Computed values

rutile GeO2 (space group P42/mnm) | rigid-ion Morse (force field) | elastic constant C44 168.9 GPa | Poisson's ratio (Hill average) 0.256 | longitudinal speed of sound in a polycrystal 9.014 km/s | transverse speed of sound in a polycrystal 5.164 km/s | elastic Debye temperature 809.2 K [expt.: C44 161.5 GPa (single crystal, ultrasonics), Poisson's ratio 0.26 (tetragonal, isotropic average), longitudinal speed of sound 8.56 km/s (rutile, 293 K, Hill average of single-crystal elastic constants, ultrasonic pulse), transverse speed of sound 4.9 km/s (rutile, 298 K), Debye temperature 870 K (tetragonal)]
delta-hafnium mononitride | GGA-PBEsol | elastic constant C44 122.4 GPa | Poisson's ratio (Hill average) 0.258 | longitudinal speed of sound in a polycrystal 6.065 km/s | transverse speed of sound in a polycrystal 3.466 km/s | elastic Debye temperature 510.0 K [expt.: C44 150 GPa (rock salt), Poisson's ratio 0.28 (sound velocity), Debye temperature 421 K (B1, calorimetric, computed per mole of metal atoms only, low-temperature specific heat)]
HfTiSi$_{2}$O$_{8}$ (space group #119) | MACE-MPA-0 (machine-learned potential) | elastic constant C44 92.73 GPa
In$_{5}$P$_{3}$As$_{2}$ (space group #160) | GFN1-xTB (tight binding) | elastic constant C44 17.06 GPa
B$_{3}$AlP$_{4}$ (space group #115) | PET-OMAD-S+D3(BJ) (machine-learned potential) | elastic constant C44 84.02 GPa | Poisson's ratio (Hill average) 0.241 | Vickers hardness (empirical estimate) 13.04 GPa | longitudinal speed of sound in a polycrystal 9.348 km/s | transverse speed of sound in a polycrystal 5.458 km/s | elastic Debye temperature 764.0 K
GaAlBi$_{2}$ (space group #156), on the lattice of GaAlSb2 | MACE-MPA-0 (machine-learned potential) | elastic constant C44 10.79 GPa | Poisson's ratio (Hill average) 0.419 | longitudinal speed of sound in a polycrystal 3.599 km/s | transverse speed of sound in a polycrystal 1.343 km/s | elastic Debye temperature 146.3 K
BaLi$_{2}$S$_{2}$ (space group #164) | PET-OMAD-S+D3(BJ) (machine-learned potential) | elastic constant C44 34.96 GPa | Poisson's ratio (Hill average) 0.242 | longitudinal speed of sound in a polycrystal 4.841 km/s | transverse speed of sound in a polycrystal 2.826 km/s | elastic Debye temperature 338.1 K
SnSi3 (space group P-4m2) | WC | elastic constant C44 55.39 GPa
Ni$_{2}$HfSnO$_{6}$ (space group #146) | PET-OMat-S (machine-learned potential) | elastic constant C44 73.35 GPa | Poisson's ratio (Hill average) 0.302 | longitudinal speed of sound in a polycrystal 5.915 km/s | transverse speed of sound in a polycrystal 3.151 km/s | elastic Debye temperature 464.1 K
Sn$_{3}$CSi (space group #160) | PET-MAD-S 1.6 (machine-learned potential) | elastic constant C44 5.42 GPa
palladium (space group #225) | GGA-PBEsol | elastic constant C44 77.40 GPa | Poisson's ratio (Hill average) 0.383 | longitudinal speed of sound in a polycrystal 4.785 km/s | transverse speed of sound in a polycrystal 2.087 km/s | elastic Debye temperature 287.2 K [expt.: C44 70.8 GPa (fcc, single crystal), Poisson's ratio 0.39 (296 K, annealed), longitudinal speed of sound 4540 m/s (fcc, 293 K), transverse speed of sound 1900 m/s (fcc), Debye temperature 274 K (fcc)]
HfZr$_{4}$O$_{10}$ (space group #166) | MACE-MPA-0 (machine-learned potential) | elastic constant C44 157.4 GPa